Computed values

## HfZr2Se5Te (space group Cm, monoclinic), ultrathin sheet, 1 ML
DFT (PBE) results
remark: doubtful: the average over energy may be far from the value at the Fermi level itself, and can even change the other way
density of states within about 0.2 eV of the Fermi energy: 0.120 states/eV per atom

## TiSnO4(010) surface (space group Cmmm, orthorhombic), 10.1 Å thick film
MACE-MPA-0+D3(BJ) (machine-learned potential) results
γ_surf: 1.2 J/m2

## ordered Ge0.25Si0.75O2 (space group Cmmm, orthorhombic), V_{Si}⁰ center (site 1 of 2), 24-atom host supercell
DFT (PBE) results
average outward relaxation of the first-neighbor shell around the defect: 0.121 angstrom
largest displacement of a host atom: 0.168 angstrom

## sinoite (disilicon dinitride oxide)
r2SCAN meta-GGA results
volume: 12 Å3/atom
lab value: volume 11.81 Å³/atom (diffraction)

## ordered InP0.5As0.5 (space group P3m1, trigonal), Ge_{P} center, with 11.1% germanium
DFT (PBE) results
a-axis lattice constant: 4.292 angstrom
length of lattice vector c: 7.057 angstrom
avg. dopant–NN distance (4 neighbors): 2.627 angstrom
relative change in volume per atom: 0.524 %

## PbSn2SSe2 (space group P3m1, trigonal), In_{Pb} center, 1 of 4 replaced
r2SCAN meta-GGA results
calculated occupied-unoccupied gap: 0.000 eV

## α-ZrSi (space group Pnma), (010) surface, 5.7 Å film
DFT (PBEsol) results
electron work function: 3.8 eV

## scheelite lanthanum niobate(001) surface, 8.8 Å thick film
r2SCAN meta-GGA results
average nearest-neighbour interatomic distance: 1.955 angstrom
separation of the film's two opposite outermost atomic planes: 7.537 angstrom
minimum interatomic distance: 1.823 angstrom

## SiSn (space group Imm2), (100) surface, 8.4 Å film, hydrogen-capped
r2SCAN meta-GGA results
centre-to-centre vertical distance between the film's highest and lowest atoms other than hydrogen: 6.539 angstrom
d_min (non-H atoms only): 2.343 angstrom

## Cs6Y2ScAs3Se3 (space group P-62m, hexagonal)
PW91 results
remark: doubtful: it includes the strain energy of another functional's geometry
formation enthalpy: -0.8 eV/atom

## RuNi2Si3 (space group P-4m2, tetragonal)
DFT-LDA results
a-axis lattice constant: 3.683 angstrom
density: 6.457 g/cc
average nearest-neighbour interatomic distance: 2.308 angstrom
avg. distance from Ru to its 10 NNs: 2.586 angstrom

## ordered MoS1.5Te0.5 (space group P3m1, trigonal), S_{Mo}⁰ center (next to 3 S and 3 Te), 24-atom host supercell, chemical potentials taken from the elemental phases
PBE+D3(BJ) results
formation energy: 4.1 eV

## L12 Ni3Pd (space group Pm-3m), (111) surface, 4.2 Å film
r2SCAN meta-GGA results
total magnetic moment per atom: 0.7 μB per atom

## LiBSe2(11-20) surface (space group P3m1, trigonal), 3.5 Å thick film
DFT-LDA results
γ_surf: 0.0 J/m2

## Sc2CO(10-10) surface (space group R-3m, rhombohedral), 3.7 Å thick film
DFT-LDA results
electron work function: 3.4 eV

## beta-GaAlO3(001) surface, 5.6 Å thick film
HSE06@PBE results
E_vac − E_CBM: 4.1 eV